Formula & Symmetry & Case & Functional & Remark & Result & lab value \\
\hline
Ga7PSb6 & No. 160 & - & PET-OMat-S (machine-learned potential) & - & formation energy -0.15 eV per atom & - \\
Cu3Co3FeNb & No. 115 & - & BLYP & - & net magnetic moment 0.56 μB per atom & - \\
RbCr2Mn2O8 & C2/m & - & r²SCAN & - & largest spin moment on one atom 3.060 μB & - \\
MgSiPAs & No. 160 & - & LDA & - & density of states within about 0.2 eV of the Fermi level 0.368 states/eV per atom; mean Fermi velocity 3.406 10⁵ m/s & - \\
WTaSe4 & - & two-dimensional crystal, uniaxial strain ε_xx = +4.8%, x ∥ shortest lattice vector & PBE & - & lattice constant a 3.566 Å; lattice constant b 5.822 Å; mean distance to the nearest neighbour 2.569 Å; height between the outermost atoms 3.351 Å; shortest distance from Ta to its first shell of neighbours 2.603 Å; longest distance from Ta to its first shell of neighbours 2.612 Å & - \\
cubic lanthanum aluminate & No. 221 & +0.8% biaxial strain parallel to (001) & PBE & - & volume 11.3 Å³ per atom & unstrained LaAlO3 (Pm-3m): volume = 11.11 Å³/atom (diffraction) \\
CuIn5Se8 & P-42m & - & HSEsol & - & computed smallest direct gap 1.018 eV & CuIn5Se8 (P-42m): band gap = 1.32 eV (film) \\
rock-salt tantalum carbide & - & +3% uniaxial strain parallel to [001] & PET-MAD-S 1.6 (machine-learned potential) & - & volume 11.4 Å³ per atom & unstrained TaC (Fm-3m): volume = 11.04 Å³/atom (diffraction) \\
Sn2CuAgNi4 & No. 160 & - & WC & doubtful: it includes the strain energy of another functional's geometry & formation energy -0.01 eV per atom & - \\
tin(IV) bromide & No. 14 & - & r2SCAN+D3(BJ) & - & lattice constant a 10.29 Å; lattice constant b 6.943 Å; lattice constant c 10.40 Å; density 4.006 g/cm³; mean distance to the nearest neighbour 2.455 Å; β of the conventional cell 102.0 ° & a = 10.59, b = 7.1, c = 10.66 Å (diffraction, on the paper's own axes), density = 3.7 g/cm³ (298 K) \\
Ge2VSbTe5 & No. 156 & -0.5% uniaxial strain parallel to [11-20] & rev-vdW-DF2 & - & lattice constant a 4.159 Å; lattice constant c 16.70 Å; density 6.367 g/cm³; mean distance to the nearest neighbour 2.872 Å; shortest distance from Ge to its first shell of neighbours 2.881 Å; longest distance from Ge to its first shell of neighbours 3.090 Å & - \\
2H-lead iodide & - & - & PBE+D3(BJ) & - & lattice constant a 4.559 Å; lattice constant c 6.973 Å; density 6.100 g/cm³; mean distance to the nearest neighbour 3.240 Å; shortest distance from I to its first shell of neighbours 3.240 Å; longest distance from I to its first shell of neighbours 3.240 Å & a = 4.557, c = 6.979 Å (hexagonal layered), density = 6.2 g/cm³ (300 K) \\
titanium orthosilicate & No. 109 & - & GLLB-SC & doubtful & mean electron effective mass 2.97 electron masses & - \\
Ni4DyB & No. 191 & - & PBE & - & volume 12.3 Å³ per atom & - \\
Ga2Ir2Y3Sb2 & No. 12 & - & SevenNet-0 (machine-learned potential) & - & shear modulus (Hill average) 21.95 GPa; Young's modulus (Hill average) 60.47 GPa; Poisson's ratio (Hill average) 0.377; longitudinal speed of sound in a polycrystal 3.539 km/s; transverse speed of sound in a polycrystal 1.570 km/s; elastic Debye temperature 189.9 K & - \\
B2 ZnAu & No. 221 & - & PBEsol & without LO-TO splitting & highest zone-center phonon frequency 143 cm⁻¹ & - \\
ScHfLaKO6 & No. 216 & - & PBEsol & - & density 6.067 g/cm³; mean distance to the nearest neighbour 2.207 Å; lattice constant a 8.166 Å; mean distance from the Sc site to its 6 nearest neighbours 2.048 Å & - \\
CsLuC2O6 & C2/c & at 10 GPa & PBEsol & doubtful & hole mass (harmonic mean over directions) 3.011 m_e & - \\
aluminum oxychloride & No. 59 & -2% uniaxial strain parallel to [100] & r2SCAN+rVV10 & - & lowest optical phonon at the zone centre (negative if imaginary) 132.2 cm⁻¹ & - \\
eitelite MgNa2C2O6 & - & at 2.5 gigapascals & PBE & doubtful & hole mass (harmonic mean over directions) 6.551 m_e & - \\
fcc cobalt & - & - & PBEsol & - & bulk modulus 250 GPa & bulk modulus = 182 GPa (300 K) \\
PdPtCo2 & No. 47 & - & MACE-MPA-0 (machine-learned potential) & - & volume 13.5 Å³ per atom & - \\
ZnMgO2 & No. 115 & - & PBEsol & - & volume 11.8 Å³ per atom & - \\
NbNa2SbO6 & No. 148 & R-3 chemical order, 100% hetero-pairs & revTPSS & - & computed band gap 2.64 eV & - \\